Calculated properties

crystal, symmetry, theory, remark, highest optical phonon frequency at Γ [cm-1], experiment
ZnTe, F-43m, PBE, without LO-TO splitting, 168, "highest zone-centre phonon = 177 cm⁻¹ (zinc blende, single crystal, 300 K, off-resonance Raman)"
Mg2AuAg, Fm-3m, PBEsol, without LO-TO splitting, 258, -
Bi3Sb, Pm, PBEsol, without LO-TO splitting, 118, -
InGa2As3, I-4m2, PBEsol, without LO-TO splitting, 250, -